Simulation summary

According to HSE06, Tl2CeO3 [C2/m] has a computed Eg of 2.0 eV.

According to r2SCAN, BaTiO₂(O₂) [P4bm, No. 100] has a net magnetic moment μ of 0.0 Bohr magnetons per atom.

At the r2SCAN+rVV10 level, Ba4TiBi4 [P-421c] shows a density ρ of 6.18 g/cm³, an E_compound − E_competing phases of 176 meV atom⁻¹ and a cohesive energy (E_coh) of 3.51 eV per atom.

At the r2SCAN level, ZnV₂O₆ (zinc metavanadate) [Cmce, No. 64] shows a volume of 13 A^3/atom. When ZnV2O6 (C2) is measured, the volume is 11.07 Å³/atom (diffraction).

According to HSE06+D3, WB₂S₄ [P6̄m2, No. 187] has a net magnetic moment μ of 0.0 Bohr magnetons per atom.

At the r2SCAN level, Ba₂Ti₃TaAs₄O₂ [Cmmm, No. 65] shows a volume of 20 A^3/atom.

According to PBEsol, CsCuSiTe2S [C2221] has a density ρ of 4.65 g/cm³ and an E_compound − E_competing phases of 85 meV atom⁻¹.

According to HSE06, SrTeSe₃ [P2₁2₁2₁, No. 19] has a computed lowest direct bandgap of 1.55 eV.

According to r2SCAN, Cu₂Mo₄O₁₃ [P1̄, No. 2] has a volume of 14 A^3/atom.

According to r2SCAN+D4, Sb16Te3 [R-3m] has a formation energy per atom of 0.0 eV per atom.

According to r2SCAN, the (111) facet of Rb₃NbO₄ [Pnma, No. 62] has a VBM depth below vacuum of 4.1 eV.

According to r2SCAN, the (010) facet of B₂S₃ (boron trisulfide) [Cc, No. 9] has a VBM depth below vacuum of 6.1 eV.

According to r2SCAN, Y₆NiGa₃Ge₂ [P2₁/m, No. 11] has a density ρ of 5.69 g/cm³, an E_compound − E_competing phases of 41 meV atom⁻¹, a cohesive energy (E_coh) of 4.59 eV per atom and a total DOS at the Fermi energy of 0.56 per eV per atom.

According to r2SCAN, Pr7Hf3H3Se15 [P63/m] (remark: 4f moments left out) has a net magnetic moment μ of 0.0 Bohr magnetons per atom.

According to r2SCAN, ZnSc₃GaAl₂O₁₀ [P2/m, No. 10] has a formation energy per atom of -3.2 eV per atom.

At the PBEsol level, KCuZrSe₃ [Cmcm, No. 63] shows a bulk modulus of 36 GPa.

At the r2SCAN level, a neutral Ti-site vacancy (V_Ti) in Ba₄Zr₃TiO₁₂ [I4mm, No. 107] (Ti-rich) shows a formation energy of 14.8 eV.

At the r2SCAN level, PdSi₉ [R3̄m, No. 166] shows a density ρ of 3.04 g/cm³, an E_compound − E_competing phases of 42 meV atom⁻¹, a cohesive energy (E_coh) of 4.67 eV per atom and a total DOS at the Fermi energy of 0.14 per eV per atom.

At the r2SCAN level, YNi₂P₂ [I4/mmm, No. 139] shows a net magnetic moment μ of 0.0 Bohr magnetons per atom.

At the r2SCAN level, the (101̄4) facet of Ge₃Te₂O₁₂ [R3̄, No. 148] shows a γ_surf of 1.0 J m⁻².

At the r2SCAN+rVV10 level, Cu₂SiSe₂S [Cmc2₁, No. 36] shows a computed Eg of 1.1 eV.

At the r2SCAN level, Ca2IrSi3 [P6/mmm] shows a bulk modulus of 79 GPa.

According to PBEsol, Y₁₃C₆₂ [P1̄, No. 2] has a computed Eg of 0.0 eV.

At the r2SCAN+rVV10 level, Cs3Mn2Se4 [Cmcm] shows a volume of 36 A^3/atom.